How well do first-principles methods describe Mn(BH4)2 (I41/acd)?

Volume. Experiment gives 8.51 Å³/atom (295 K, diffraction). Calculations give 8.02 Å³/atom with r2SCAN.